SrGeF6 (strontium hexafluorogermanate) (space group Fm-3m) by hybrid DFT (HSE06) -> B0 53 GPa
ScLuO2S (space group P4mm) by DFT (PBEsol) -> B0 108 GPa
Pb3CdSnS5 (space group R3m) by DFT (PBEsol) -> B0 64 GPa
Ga3InSb2As2 (space group Pm) by DFT (PBEsol) -> B0 55 GPa
RbInO2 (space group R-3m) by PBEsol+D3 -> B0 93 GPa
AgMgI3 (space group R-3) by DFT (PBEsol) -> B0 14 GPa
SnPbSi (space group P-3m1) by DFT (PBEsol) -> B0 41 GPa
Al4TaTi (space group Amm2) by SevenNet-l3i5 (machine-learned potential) -> B0 126 GPa
In5P3As2 (space group I-4m2) by PET-OMAD-S (machine-learned potential) -> B0 61 GPa
LaScZn4 (space group P6/mmm) by hybrid DFT (HSE06) -> B0 68 GPa
ZnYPd2 (space group P4/mmm) by DFT (PBEsol) -> B0 120 GPa
ZrHf3N2S2 (space group P3m1) by MACE-MPA-0 (machine-learned potential) -> B0 163 GPa
Sn2Si2CGe3 (space group Pmm2) by DFT (PBEsol) -> B0 78 GPa
ScCdAsS (space group R3m) by PET-MAD-S 1.6 (machine-learned potential) -> B0 57 GPa
Cd6S5Se (space group P31m) by PET-OMat-S (machine-learned potential) -> B0 51 GPa
SrS2 (strontium disulfide) (space group Immm) by DFT (PBEsol) -> B0 44 GPa
Al2CaB2O7 (space group R32) by DFT (PBEsol) -> B0 103 GPa
PbHgAg2STe3 (space group Cm) by DFT (LDA) -> B0 50 GPa
CuAg3 (space group I4/mmm) by hybrid DFT (HSE06) -> B0 94 GPa
HfZr5C (space group Cm) by PET-MAD-S 1.6 (machine-learned potential) -> B0 90 GPa
BiLaK2Se4 (space group P2/m) by PET-MAD-S 1.6 (machine-learned potential) -> B0 33 GPa
In2CdSc3La3Mg3 (space group Imm2) by MACE-MPA-0 (machine-learned potential) -> B0 50 GPa
LuCN2F (space group Cmcm) by DFT (LDA) -> B0 114 GPa
scheelite-type barium tungsten oxide, starting from the C2/c structure by DFT (PBEsol) -> B0 63 GPa; vs measured: bulk modulus 57 GPa (scheelite, powder x-ray diffraction under pressure)